formula, space group, case, functional, remark, result, measured
GaTi6Sb, "Pm-3, cubic", -, HISS, -, density of states N(E) averaged over approximately EF ± 0.2 eV 1.157 states/eV per atom, -
CdPt, "P4/nmm, tetragonal", -, r2SCAN+SOC, -, density of states N(E) averaged over approximately EF ± 0.2 eV 0.455 states/eV per atom, -
Bi2GeS, "I-42d, tetragonal", -, HISS, -, density of states N(E) averaged over approximately EF ± 0.2 eV 0.352 states/eV per atom, -
NbTi5, "P-62m, hexagonal", -, SCAN+rVV10, -, density of states N(E) averaged over approximately EF ± 0.2 eV 1.401 states/eV per atom, -
ZnInPt2, "Pmmm, orthorhombic", -, DFT (r2SCAN), -, density of states N(E) averaged over approximately EF ± 0.2 eV 0.252 states/eV per atom; directionally averaged bare plasma frequency 6.892 eV; directionally averaged resistivity–mean free path product 12.52 10⁻¹⁶ Ω m², -
SnCu4Pd, "F-43m, cubic", -, DFT (r2SCAN), -, density of states N(E) averaged over approximately EF ± 0.2 eV 0.474 states/eV per atom; directionally averaged bare plasma frequency 6.080 eV; directionally averaged resistivity–mean free path product 9.151 10⁻¹⁶ Ω m², -
CdNaRb2F6, "Fm-3m, cubic", -, DFT-PBEsol, "doubtful: the average over energy may be far from the value at the Fermi level itself, and can even change the other way", density of states N(E) averaged over approximately EF ± 0.2 eV 0.833 states/eV per atom, -
CdHfSc2C, "P4/mmm, tetragonal", -, hybrid DFT (HSE06), -, density of states N(E) averaged over approximately EF ± 0.2 eV 0.234 states/eV per atom, -
Al3Co, "P6_3/mmc, hexagonal", -, DFT (r2SCAN), -, density of states N(E) averaged over approximately EF ± 0.2 eV 0.175 states/eV per atom, -
TaZrSe2Te2, "P3m1, trigonal", -, DFT (LDA), -, density of states N(E) averaged over approximately EF ± 0.2 eV 0.529 states/eV per atom, -
RhNiP, P4/nmm, -, DFT (r2SCAN), -, density of states N(E) averaged over approximately EF ± 0.2 eV 0.123 states/eV per atom; directionally averaged bare plasma frequency 3.187 eV; ab-plane unscreened plasma frequency 3.242 eV; ωp ∥ c 3.073 eV; directionally averaged resistivity–mean free path product 31.43 10⁻¹⁶ Ω m²; basal-plane resistivity scaling figure of merit (ρ0λ) 29.90 10⁻¹⁶ Ω m², -
Au2AgZn4, R-3m, on the lattice of Au2CuZn4, DFT (r2SCAN), -, density of states N(E) averaged over approximately EF ± 0.2 eV 0.243 states/eV per atom, -
Al2W3, "P4/mbm, tetragonal", with the lattice vectors of Ta3Al2, MS0, -, density of states N(E) averaged over approximately EF ± 0.2 eV 0.769 states/eV per atom, -
Rh3Nb, "Pm-3m, cubic", "+3% (110) biaxial strain, out-of-plane dimension fixed", DFT-PBEsol, -, density of states N(E) averaged over approximately EF ± 0.2 eV 0.618 states/eV per atom; Fermi velocity averaged over the Fermi surface 4.864 10⁵ m/s; total energy per atom referenced to zero strain 50.04 meV/atom; avg. in-plane stress (+ = tension) 17.37 GPa, -
Pt5Y, "F-43m, cubic", -, DFT-PBEsol, -, density of states N(E) averaged over approximately EF ± 0.2 eV 0.874 states/eV per atom, -
Pt3Ir, "Pmmm, orthorhombic", -, hybrid DFT (HSE06), -, density of states N(E) averaged over approximately EF ± 0.2 eV 0.912 states/eV per atom; Fermi velocity averaged over the Fermi surface 4.611 10⁵ m/s, -
Y2CuAu, Fm-3m, -, LAK, -, density of states N(E) averaged over approximately EF ± 0.2 eV 0.532 states/eV per atom; Fermi velocity averaged over the Fermi surface 5.127 10⁵ m/s, -
ReSnS3Se, "P3m1, trigonal", -, r2SCAN+D3(BJ), -, density of states N(E) averaged over approximately EF ± 0.2 eV 0.370 states/eV per atom, -
HfV4Mo3, P4/mmm, -, TM, -, density of states N(E) averaged over approximately EF ± 0.2 eV 1.238 states/eV per atom, -
CuSrAsF, "P4/nmm, tetragonal", -, MS-PBEl, -, density of states N(E) averaged over approximately EF ± 0.2 eV 0.339 states/eV per atom, -
PbSnIn2, "I-4m2, tetragonal", -, DFT (LDA), -, density of states N(E) averaged over approximately EF ± 0.2 eV 0.518 states/eV per atom, -
Ga6CuLa, "P4/mmm, tetragonal", with the lattice vectors of LaAgGa6, HSE03, -, density of states N(E) averaged over approximately EF ± 0.2 eV 0.197 states/eV per atom, -
CuWTi, "P4/nmm, tetragonal", "(110) biaxial strain, ε = +3.6%", DFT-PBEsol, -, density of states N(E) averaged over approximately EF ± 0.2 eV 0.554 states/eV per atom; directionally averaged bare plasma frequency 4.299 eV; directionally averaged resistivity–mean free path product 11.72 10⁻¹⁶ Ω m²; total energy per atom referenced to zero strain 36.48 meV/atom; avg. in-plane stress (+ = tension) 10.53 GPa, -
AuNiMg2, "Fm-3m, cubic", -, revTPSS, -, density of states N(E) averaged over approximately EF ± 0.2 eV 0.426 states/eV per atom; Fermi velocity averaged over the Fermi surface 8.118 10⁵ m/s, -
Zr2As, "P4/nmm, tetragonal", -, DFT (r2SCAN), -, density of states N(E) averaged over approximately EF ± 0.2 eV 0.552 states/eV per atom, -
Ti4AsInN2, "P-6m2, hexagonal", -, MGGAC, -, density of states N(E) averaged over approximately EF ± 0.2 eV 0.466 states/eV per atom, -
WC-type molybdenum phosphide, -, applied [11-20]–[1-100] shear of +1.5%, r2SCAN+D3(BJ)-ATM, -, density of states N(E) averaged over approximately EF ± 0.2 eV 0.369 states/eV per atom; Fermi velocity averaged over the Fermi surface 6.438 10⁵ m/s; directionally averaged bare plasma frequency 5.537 eV; directionally averaged resistivity–mean free path product 11.40 10⁻¹⁶ Ω m²; total energy per atom referenced to zero strain 1.222 meV/atom; shearing stress (τ) 1.814 GPa, -
body-centered tetragonal indium, -, "+3% (100) biaxial strain, out-of-plane dimension fixed", r2SCAN+SOC, -, density of states N(E) averaged over approximately EF ± 0.2 eV 0.420 states/eV per atom; Fermi velocity averaged over the Fermi surface 15.76 10⁵ m/s; directionally averaged bare plasma frequency 10.07 eV; directionally averaged resistivity–mean free path product 7.912 10⁻¹⁶ Ω m²; avg. in-plane stress (+ = tension) 2.357 GPa, unstrained In (I4/mmm): plasma energy = 10.9 eV (unrestricted Drude plus two-Lorentz fit)
Cu4NbIn, "F-43m, cubic", -, r2SCAN-L, "doubtful: a missing or small moment may come from starting with too little spin, or none", density of states N(E) averaged over approximately EF ± 0.2 eV 1.210 states/eV per atom; largest on-site spin moment 0.000 μ_B, -
WNbSbP, "Imm2, orthorhombic", -, r2SCAN+D3(BJ)-ATM, -, density of states N(E) averaged over approximately EF ± 0.2 eV 0.400 states/eV per atom; Fermi velocity averaged over the Fermi surface 4.908 10⁵ m/s, -
Hf2GaC, R-3m, +0.75% uniaxial strain along [11-20], DFT-PBEsol, -, density of states N(E) averaged over approximately EF ± 0.2 eV 0.281 states/eV per atom; Fermi velocity averaged over the Fermi surface 6.292 10⁵ m/s; total energy per atom referenced to zero strain 0.691 meV/atom; axial stress under uniaxial loading (tensile positive) 1.895 GPa, -
NbW3, Immm, at 4 GPa, hybrid DFT (HSE06), -, density of states N(E) averaged over approximately EF ± 0.2 eV 0.302 states/eV per atom; Fermi velocity averaged over the Fermi surface 9.161 10⁵ m/s, -